Computed values

At the r²SCAN level, Tl2PdNa (space group Fm-3m, cubic) shows a ΔHf of -0.17 eV per atom.

According to the Bethe-Salpeter equation (on r2SCAN's bands), InZnKCl4 (space group Pnma, orthorhombic) has a S1 exciton binding energy (BSE) of 1.029 eV, an E(first bright exciton) − E(S1) of 0.000 meV, a splitting between the lowest singlet and the first non-dark singlet of 0.000 meV, a total oscillator strength of the lowest bright exciton of 2.97 per nm³, an oscillator strength f of the lowest-energy bright exciton, maximized over light polarization of 8.9 per nm³ and an energy of the lowest singlet exciton relative to the lowest triplet of 1117.4 meV.

According to r²SCAN, orthorhombic Y3Ge5 has a ΔHf of -0.77 eV per atom.

According to r²SCAN, SnCd2S4 (space group I-42m, tetragonal) has a ρ_calc of 4.17 g/cm³ and a cohesive energy per atom of 3.10 eV per atom.

As measured, CaBr2 (Pnnm) has a formation enthalpy of -683.2 kJ/mol, or -2.36 eV/atom (single crystal, 298.15 K, solution calorimetry). At the r2SCAN+rVV10 level, CaBr2 (space group Pnma) shows a ΔHf of -2.24 eV per atom.

At the r²SCAN level, Li8O3 (space group I4/mmm, tetragonal) shows a net magnetic moment μ of 0.00 μB per atom.

According to HSE, WSrO4 (space group P4/nbm, tetragonal) has an atomic volume of 14.7 Å3/atom.

At the r²SCAN level, SrTl2F4 (space group P-3m1, trigonal) shows a ρ_calc of 6.50 g/cm³, a formation energy ΔEcp relative to the most competing phases of 25 meV atom⁻¹ and a cohesive energy per atom of 4.22 eV per atom.

According to HSE, NaBCl4 (space group I-42m, tetragonal) has a computed minimum vertical gap between the valence and conduction bands of 7.18 eV.

Experiment gives LuN (Fm-3m) a formation enthalpy of -339 kJ/mol (rock salt). At the r²SCAN level, NaCl-type LuN shows a ΔHf of -2.07 eV per atom.

According to r²SCAN, Ga3Ir (space group P63/mmc, hexagonal) has a ρ_calc of 10.51 g/cm³, a formation energy ΔEcp relative to the most competing phases of 119 meV atom⁻¹, a cohesive energy per atom of 4.20 eV per atom and a Fermi-level density of states of 0.32 per eV per atom.

According to HSE, Ga4CaO7 (space group C2/c, monoclinic) has a computed minimum vertical gap between the valence and conduction bands of 4.52 eV.

At the r²SCAN level, ScSiS (space group P4/nmm) shows a net magnetic moment μ of 0.00 μB per atom.

Experiment gives TlNa2 (C2221) a volume of 30.14 Å³/atom (diffraction). At the r²SCAN level, TlNa2 (space group I4/mmm, tetragonal) shows an atomic volume of 28.7 Å3/atom.

Measurements on CdGeP2 (I-42d) find a size of the birefringence of 0.0135 (at 2100 nm, optically positive, prism) and a refractive index of 3.15 (chalcopyrite, at 10600 nm). According to r2SCAN+rVV10 with independent particles and HSE06's gap, at long wavelengths, chalcopyrite CdGeP2 (space group I-42d, tetragonal) has an IPA birefringence Δn(0) in the static limit of 0.005 and a long-wavelength refractive index (IPA) of 3.18.

According to r²SCAN, TlLiO2 (space group R-3m, rhombohedral) has a ρ_calc of 8.49 g/cm³, a formation energy ΔEcp relative to the most competing phases of 38 meV atom⁻¹ and a cohesive energy per atom of 3.57 eV per atom.